Calculations on orthorhombic HfWC (No. 62) with PBE yield a mean atomic volume of 14.2 A^3/atom. Calculations on PbHfS3 (Pm-3m) with PBEsol yield a mean atomic volume of 23.7 A^3/atom. As measured, PbHfS3 (Pnma) has a volume of 23.40 Å³/atom (diffraction). Calculations on wurtzite zinc selenide (No. 186) with PBE yield a mean atomic volume of 24.3 A^3/atom. Experimentally, it has a volume of 22.39 Å³/atom (diffraction). With PBE+D3(BJ), we obtain for orthorhombic ordered W0.75Mo0.25Se2 (No. 25) a mean atomic volume of 19.8 A^3/atom. Calculations on orthorhombic ordered Sn0.25Si0.25Ge0.5 (No. 25) (under biaxial strain of -1% in the (010) plane) with PBEsol yield a mean atomic volume of 24.5 A^3/atom. Calculations on orthorhombic IrPtSi2 (No. 26) with PET-OMat-S (machine-learned potential) yield a mean atomic volume of 14.9 A^3/atom. Calculations on orthorhombic zinc metastannate (No. 62) with PBEsol yield a mean atomic volume of 11.1 A^3/atom. With PBE, we obtain for trigonal MgCdZnO3 (No. 156) (uniaxial strain ε = +1.5% along [1-100]) a mean atomic volume of 11.1 A^3/atom. Calculations on orthorhombic Zr3N2O3 (No. 63) (under biaxial strain of -1.2% in the (001) plane) with PBE yield a mean atomic volume of 14.3 A^3/atom. Calculations on rhombohedral CdBe4S4Te (No. 160) with PBE yield a mean atomic volume of 18.5 A^3/atom. Calculations on SnGe (F-43m) (at 4 GPa) with MACE-MPA-0 (machine-learned potential) yield a mean atomic volume of 26.9 A^3/atom. Calculations on tetragonal strontium oxide (No. 129) with rigid-ion Morse (force field) (remark: doubtful: it relaxed to a cell whose proportions differ from the given one's by over 8%) yield a mean atomic volume of 14.9 A^3/atom. Experimentally, SrO (Fm-3m) has a volume of 17.01 Å³/atom (diffraction). Calculations on rhombohedral CdInAlO4 (No. 160) with SevenNet-0 (machine-learned potential) yield a mean atomic volume of 12.7 A^3/atom. With PET-MAD-S 1.6 (machine-learned potential), we obtain for tetragonal Hf3NbO8 (No. 115) (under biaxial strain of -1.6% in the (110) plane) a mean atomic volume of 10.6 A^3/atom. Calculations on trigonal GaSc2N3 (No. 156) with PET-OMAD-S (machine-learned potential) yield a mean atomic volume of 13.1 A^3/atom. With PBEsol, we obtain for RuIrPtNi (Pmmm) a mean atomic volume of 13.3 A^3/atom. With optB88-vdW, we obtain for orthorhombic CdZnH2F2 (No. 65) (under 15 GPa pressure) a mean atomic volume of 10.3 A^3/atom. With r2SCAN, we obtain for La2LuAl3S9 (Cmmm) (at 6 GPa) a mean atomic volume of 18.9 A^3/atom. With PBE+D3(BJ), we obtain for MoReS4 (P-6m2) (at 4 GPa) a mean atomic volume of 16.0 A^3/atom. Calculations on tetragonal YPbPS (No. 123) (under biaxial strain of -3% in the (001) plane) with PW91 yield a mean atomic volume of 23.3 A^3/atom. Calculations on monoclinic HgCd5Te6 (No. 8) with LDA yield a mean atomic volume of 33.6 A^3/atom. Calculations on monoclinic CuAlCl2Br2 (No. 8) (uniaxial strain ε = -1% along [010]) with PET-OMat-S+D3(BJ) (machine-learned potential) yield a mean atomic volume of 22.9 A^3/atom. Calculations on orthorhombic ordered Sn0.5Ge0.25Si0.25 (No. 25) with GFN1-xTB (tight binding) yield a mean atomic volume of 27.6 A^3/atom. With PBEsol, we obtain for rhombohedral Li2TaNbO6 (No. 148) (under biaxial strain of -1.2% in the (0001) plane) a mean atomic volume of 10.4 A^3/atom. Calculations on trigonal tellurium (No. 154) with WC yield a mean atomic volume of 31.9 A^3/atom. In the lab, it shows a volume of 33.99 Å³/atom (diffraction). Calculations on monoclinic ordered Sc0.5In0.5N (No. 12) (under biaxial strain of +0.5% in the (001) plane) with PBEsol yield a mean atomic volume of 12.0 A^3/atom. With PBE, we obtain for fluorite-type SrCl2 (Fm-3m) a mean atomic volume of 29.2 A^3/atom. When it is measured, the volume is 28.23 Å³/atom (diffraction). With PBE, we obtain for tetragonal YC2 (I4/mmm) (+2% biaxial strain in the (100) plane) a mean atomic volume of 14.4 A^3/atom. In the lab, unstrained YC2 (I4/mmm) shows a volume of 13.95 Å³/atom (diffraction). Calculations on orthorhombic TaW (No. 65) (under biaxial strain of +1.2% in the (001) plane) with rev-vdW-DF2 yield a mean atomic volume of 17.0 A^3/atom. With r2SCAN, we obtain for tetragonal TiTaNbNi9 (No. 99) a mean atomic volume of 11.9 A^3/atom. Calculations on orthorhombic ordered Ta0.5Nb0.5P (No. 44) with PBEsol yield a mean atomic volume of 15.5 A^3/atom. Calculations on orthorhombic Fe7Pt8Ni (No. 65) (under 16 GPa pressure) with PET-OMat-S (machine-learned potential) yield a mean atomic volume of 12.5 A^3/atom.